crystal & space group & system & functional & remark & result & measured \\
\hline
W$_4$TeS$_7$ & - & sheet & PBEsol & doubtful & E$_{vac}$ − E$_{CBM}$ 5.47 eV & - \\
m-ZrO$_2$(010) & - & film thickness 13.1 Å & HSE06@PBE & - & computed direct gap E$_g$,dir 3.498 eV & bulk ZrO2 (monoclinic, P21/c): smallest direct gap 5.3 eV (electron energy loss spectroscopy) \\
tetragonal TaNb$_2$B$_2$ & P4/mbm, no. 127 & - & PET-OMat-S (machine-learned potential) & - & B$_0$ 252 GPa & - \\
HfZrIn2 & P21/m & (010) surface, 10.2 Å film & PBEsol & - & specific surface energy 1.45 J m-2 & - \\
orthorhombic Al$_2$NP & Pmn2$_1$, no. 31 & - & PBEsol & - & volume per atom 14.6 Å^3/atom & - \\
orthorhombic TaWCN & Pmm2, no. 25 & Se$_\text{C}$, 1 out of 8 & PBEsol & - & cell length a 2.878 Å; b 2.954 Å; unit-cell edge length c 5.116 Å; mean distance between the dopant and its 6 nearest neighbours 2.372 Å; volumetric strain based on volume per atom 3.527 % & - \\
orthorhombic BaSi(100) & Cmcm, no. 63 & film thickness 7.4 Å & r2SCAN+SOC & - & DOS near E$_F$ (about ±0.2 eV) 0.752 states/eV per atom & - \\
tetragonal HgCd$_2$SeTe$_2$(100) & I$\bar{4}$m2, no. 119 & film thickness 4.6 Å & PBE & - & E$_{vac}$ − E$_{CBM}$ 3.79 eV & - \\
hollandite-type KIr$_4$O$_8$ & I4/m, no. 87 & - & PBE & - & cell length a 10.08 Å; unit-cell edge length c 3.213 Å & a = 10.049, c = 3.15 Å (110 K, diffraction) \\
rock-salt NaF & Fm-3m & - & r²SCAN & - & static dielectric constant ε$_0$ 4.7 & static permittivity 5.1 (table mostly at 300 K) \\
tetragonal YFe$_2$B$_2$(100) & I4/mmm, no. 139 & film thickness 5.4 Å & vdW-DF-cx & - & electron work function 3.87 eV & - \\
YLuV2O8 & I-4m2 & (100) surface, 7.1 Å film & PBE & - & ionization potential 7.36 eV & - \\